{"compound": "CdMg2S4Zn", "space_group": "P-42m, No. 111", "method": "DFT-HSE06", "remark": "doubtful: it includes the strain energy of another functional's geometry", "energy of mixing from Mg3ZnS4 and Cd3ZnS4 in the P-43m structure [meV/atom]": 0.153}
{"compound": "GaTaO4 (gallium orthotantalate)", "space_group": "F-43m, No. 216", "system": "using the GaVO4 cell parameters", "method": "TM", "calculated band gap [eV]": 4.99, "measured": "unstrained GaTaO4 (P2/c): band gap = 4.61 eV (powder, diffuse reflectance)"}
{"compound": "Sr2V2O7", "space_group": "C2/m", "method": "DFT-r2SCAN", "lowest optical phonon at the zone centre (negative if imaginary) [cm⁻¹]": 64.02, "mean lattice thermal conductivity at 300 K [W/(m K)]": 2.151, "mean lattice thermal conductivity at 300 K with a single isotope of each element [W/(m K)]": 2.153}
{"compound": "AlInN4Sc2", "space_group": "Pm, No. 6", "method": "AM05", "remark": "doubtful: it includes the strain energy of another functional's geometry", "formation energy [eV per atom]": -1.12}
{"compound": "CrPt5", "space_group": "P4/mmm, No. 123", "method": "HISS", "net magnetic moment [μB per atom]": 0.27}
{"compound": "Pd3SrZn2", "space_group": "P6/mmm, No. 191", "method": "r2SCAN+SOC", "density of states within about 0.4 eV of the Fermi level [states/eV per atom]": 0.303}
{"compound": "HgPb2SSe2", "space_group": "P3m1, No. 156", "method": "DFT-r2SCAN", "remark": "doubtful", "hole mass (harmonic mean over directions) [m_e]": 0.261}
{"compound": "CdSn3Te4", "space_group": "P4/mmm, No. 123", "method": "DFT-HSE06", "formation energy [eV per atom]": -0.30}
{"compound": "N6Zn", "space_group": "C2, No. 5", "system": "+2% axial strain in the [100] direction", "method": "DFT-r2SCAN", "static dielectric constant": 5.0}
{"compound": "B2CTe", "space_group": "I-42d", "method": "SevenNet-l3i5 (machine-learned potential)", "remark": "doubtful: it relaxed to a cell whose proportions differ from the given one's by over 8%", "volume [Å³ per atom]": 11.9}
{"compound": "Cd2Mg2SeTe5Zn2", "space_group": "C2, No. 5", "method": "PET-MAD-S 1.6 (machine-learned potential)", "shear modulus (Hill average) [GPa]": 17.07, "Young's modulus (Hill average) [GPa]": 45.04, "highest zone-centre vibration of the computed cell [cm⁻¹]": 284.8, "energy of mixing from MgCdZnSe3 and MgCdZnTe3 in the Imm2 structure [meV/atom]": 3.419, "Poisson's ratio (Hill average)": 0.319, "longitudinal speed of sound in a polycrystal [km/s]": 3.592}
{"compound": "As4In5Sb", "space_group": "R3m, No. 160", "method": "DFT-PBEsol", "volume [Å³ per atom]": 29.4}
{"compound": "beta-molybdenum monoboride", "system": "(010) biaxial strain, ε = -0.5%", "method": "PET-OMat-S (machine-learned potential)", "remark": "without LO-TO splitting", "highest zone-center phonon frequency [cm⁻¹]": 666}
{"compound": "AgCu2AsSe4", "space_group": "I-42m", "method": "DFT-PBEsol", "volume [Å³ per atom]": 22.2}
{"compound": "In2LaNi4Y", "space_group": "P-6m2, No. 187", "method": "PET-OMat-S (machine-learned potential)", "shear modulus (Hill average) [GPa]": 33.93, "Young's modulus (Hill average) [GPa]": 89.42, "elastic constant C11 [GPa]": 147.8, "elastic constant C12 [GPa]": 84.23, "elastic constant C13 [GPa]": 50.38, "elastic constant C33 [GPa]": 99.51}
{"compound": "Hg2SSe4Zn3", "space_group": "R3m, No. 160", "system": "using the Cd2Zn3SSe4 cell parameters", "method": "DFT-r2SCAN", "mean distance to the nearest neighbour [Å]": 2.450, "mean distance from the Hg site to its 4 nearest neighbours [Å]": 2.598}